Calculated properties

With PBE, we obtain for Ge3Si3N8 (space group R3) (-2.4% biaxial strain in the (10-10) plane) a computed minimum vertical band gap of 3.342 eV.

With SCAN, we obtain for a 2D form of BAs a computed minimum vertical band gap of 0.991 eV.

With PW91, we obtain for BaPb3Al2Ta2O12 (space group I4mm, no. 107) a computed minimum vertical band gap of 1.716 eV.

Calculations on LaLuTa2O8 (space group P2, no. 3) (cell parameters taken from YLuTa2O8) with r2SCAN yield a computed minimum vertical band gap of 4.616 eV.

Calculations on Ga2AlB3N6 (space group R3) (at 3 GPa) with HSE06@PBE yield a computed minimum vertical band gap of 2.970 eV.

With GW (G0W0@PBE), we obtain for TiRuO3 (space group R3c, no. 161) a computed minimum vertical band gap of 1.033 eV.

With HSE06@PBE, we obtain for InGa3SeS3 (space group P3m1, no. 156) (+0.8% (0001) biaxial strain) a computed minimum vertical band gap of 1.725 eV.

When MgO (Fm-3m) is measured, the band gap is 7.77 eV. With GW (G0W0@PBE), we obtain for B3 MgO a computed minimum vertical band gap of 5.585 eV.

With HSE06, we obtain for ScAlO3 (space group Cm, no. 8) (uniaxially strained by -1.6% along [100]) a computed minimum vertical band gap of 4.978 eV.

Calculations on LaYO3 (space group P3m1, no. 156) (uniaxially strained by +2% along [11-20]) with HSE06@PBE yield a computed minimum vertical band gap of 6.272 eV.

Calculations on YIn4N5 (space group C2/m, no. 12) (cell parameters taken from YSc4N5) with r2SCANh yield a computed minimum vertical band gap of 2.089 eV.

Calculations on SnZnGe2N4 (space group Cm) with HSE06@PBE yield a computed minimum vertical band gap of 1.124 eV.

When GeO2 (P42/mnm) is measured, the band gap is 4.68 eV (rutile). Calculations on rutile GeO2 (space group P42/mnm) with GW (G0W0@PBE) yield a computed minimum vertical band gap of 3.063 eV.

Calculations on AgAsF4 (space group Cmmm) with HSE06@PBE yield a computed minimum vertical band gap of 3.912 eV.

With HSE06@PBE, we obtain for Hf2ZrSnO8 (space group P1, no. 1) a computed minimum vertical band gap of 5.265 eV.

Experimentally, Cd0.5Zn0.5S0.5Se0.5 (wurtzite, P63mc) has a band gap of 2.45 eV (film, 300 K, optical transmission). With HSE06@PBE, we obtain for CdZnSSe (space group Pmm2, no. 25) a computed minimum vertical band gap of 1.935 eV.